Calculated properties

## Heusler Co2GaTa
r2SCAN results
highest magnetic moment on any atom: 1.16 μB
saturation magnetisation μ_0M_s: 0.45 T
unsigned degree of spin polarisation at EF: 100 %
energy gain of the FM state over the most stable alternative spin configuration: 131 meV per magnetic atom

## tetragonal Ru2ScSi2(001) [I4/mmm, #139]
r2SCAN results
work function φ: 3.09 eV

## monoclinic F2FeO2Sb [C2/c, #15]
PBEsol+DMFT at 600 K results
magnetic-ion contribution to the states at the poorer edge of that gap: 5 %

## tetragonal BNi2 [I4/mcm, #140]
r2SCAN results
modulus of rigidity: 114 GPa
elastic modulus: 300 GPa

## cubic AcFO [F-43m, #216]
r2SCAN+rVV10 results
modulus of rigidity: 51 GPa
elastic modulus: 134 GPa

## tetragonal AgInSe4Zn2(101) [I-42m, #121]
r2SCAN+rVV10 results
specific surface energy: 0.56 J/m2

## rhombohedral ordered Zr0.75Ti0.25N [R-3m, #166]
the RPA on formation and cohesion (on r2SCAN's orbitals) results
RPA cohesive energy: 6.99 eV atom⁻¹

## orthorhombic CuO4Ru(010) [Pnc2, #30]
r2SCAN results
specific surface energy: 0.85 J/m2

## triclinic H24Li2N8Te2 [P-1, #2]
r2SCAN+rVV10 results
average volume per atom: 9.9 Å^3/atom
observed: volume 10.34 Å³/atom (123 K, diffraction)

## orthorhombic AsLiO4Rb2 [Cmc21, #36]
HSE06 results
theoretical electronic band gap: 5.67 eV

## FeGaGe [Fddd]
r2SCAN results
highest magnetic moment on any atom: 2.09 μB
saturation magnetisation μ_0M_s: 0.52 T
unsigned degree of spin polarisation at EF: 18 %
energy gain of the FM state over the most stable alternative spin configuration: 8 meV per magnetic atom

## monoclinic Cu2S3Si(010) [Cc, #9]
r2SCAN results
specific surface energy: 0.49 J/m2